Simulation summary

crystal; space group; case; theory; remark; result; experiment
CsAlBiH; P3m1; -; GGA-PBEsol; -; calculated band-gap energy 0.62 eV; -
Ta₄CoSi; I422; -; r²SCAN; -; "a-axis lattice constant 6.155 Å; length of lattice vector c 4.973 Å; mass per unit volume 14.29 g/cm3; ⟨dNN⟩ 2.579 Å; shortest interatomic contact 2.487 Å"; -
Pd₅AgAu₂; Cmmm; -; PET-MAD-S 1.6 (machine-learned potential); -; "S-wave velocity of the polycrystalline material 1.716 km s⁻¹; ΘD (elastic) 229.2 K"; -
BaScP₂O₈; P-3m1; neutral point defect Hᵢ, 36-site supercell, all Δμ = 0 relative to the elemental phases; GGA-PBEsol; -; defect formation energy -2.71 eV; -
TiTaNb2N4; P4mm; (110) surface, 4.3 Å film; r²SCAN+D3(BJ)-ATM; -; density of states N(E) averaged over approximately EF ± 0.2 eV 0.595 states/eV per atom; -
U₂Co₂Sn; P4/mbm; -; MS0; doubtful; volume 17.5 A^3/atom; -
Ti3Al; P63/mmc; Sb substituting for Ti, 1 in 18; GGA-PBEsol; -; substitution energy -0.21 eV; -
In₄AlP₄As; I-4m2; -; HSE; -; "calculated largest gap near EF 1.489 eV; calculated HOMO-LUMO gap 1.489 eV"; -
Ba₂SrV₂O₈; R-3m; -; GAM; -; enthalpy of formation -2.53 eV/atom; -
WPt6Zn; P4/mmm; neutral Pt-on-Zn antisite, 32-atom cell, from the pure elements; r²SCAN; -; defect formation energy 1.67 eV; -
RbK₂H₂F(110); I4/mmm; film thickness 8.4 Å; GGA-PBEsol; -; surface energy per unit area 0.15 J/m²; -
ZrV₂Ru₃(110); P4/mmm; film thickness 4.2 Å; mBEEF; -; vacuum work function 4.36 eV; -
RuNi₈(101); I4/mmm; film thickness 12.7 Å; GGA-PBEsol; -; "density of states N(E) averaged over approximately EF ± 0.2 eV 1.607 states/eV per atom; spin polarisation near the Fermi level -34.22 %; highest spin magnetic moment among all atomic sites 1.032 μ_B"; -
YRhNiB₂C; I-4m2; neutral point defect Cᵢ, 30-site supercell, all Δμ = 0 relative to the elemental phases; vdW-DF2; doubtful: it includes the strain energy of another functional's geometry; defect formation energy 3.13 eV; -
BiS₂; C2/m; point defect Te_Bi (site 1 of 2), 1/12 substitution; r²SCAN+rVV10; -; "calculated largest gap near EF 0.977 eV; calculated HOMO-LUMO gap 0.000 eV"; BiS2 (monoclinic high-pressure phase, C2/m): band gap = 1.1 eV (powder, UV-Vis-NIR spectroscopy)
Ni₄Bi₂Sb₂As₃P; P1; -; GGA-PBEsol; -; "density of states N(E) averaged over approximately EF ± 0.4 eV 0.436 states/eV per atom; mixing energy relative to Ni₂BiSbAs₂ and Ni₂BiSbP₂ in the P21 structure 0.248 meV atom⁻¹"; -